Simulation summary

CdGa2S4 (P-42m) was studied in PBEsol, where its static dielectric constant κ equals 10. Experimentally, CdGa2S4 (I-4) has a static permittivity of 12.3 (in the basal plane, 300 K).

ZrSn2S2Se4 (P-3m1) was studied in CAM-B3LYP, where its calculated E_g equals 3.6 eV.

Within r2SCAN+D3(BJ), trigonal Se (P3121) (+1.5% biaxial strain in the (0001) plane) is found to have an E_strained − E_unstrained of 0.538 meV/atom and a mean in-plane normal stress in the tension-positive convention of 0.275 GPa.

Within SevenNet-l3i5+D3(BJ) (machine-learned potential), CsNa2LaI6 (R3) is found to have a K_0 of 13 GPa.

SnGe2Te3 (Cm) was studied in HSE06, where its calculated direct gap E_g,dir equals 0.699 eV.

RhCuO2 (C2/m) was studied in PBEsol, where its volume equals 12 Å3/atom. Experimentally, RhCuO2 (R-3m) has a volume of 11.71 Å³/atom (diffraction).

ordered Ga0.5Al0.5As0.75Sb0.25 (Cmm2) was studied in GFN1-xTB (tight binding), where its arithmetic mean of the Voigt and Reuss shear moduli equals 22.66 GPa, its Young's modulus (Voigt–Reuss–Hill average) equals 60.41 GPa, its polycrystalline Poisson's ratio ν (Hill average) equals 0.333, its hardness (Vickers, empirical estimate) equals 3.422 GPa, its polycrystalline longitudinal sound velocity equals 4.393 km/s and its polycrystalline transverse sound velocity equals 2.199 km/s.

Within PBEsol, InCu2SbO6 (R3) is found to have a highest spin magnetic moment among all atomic sites of 0.667 μ_B.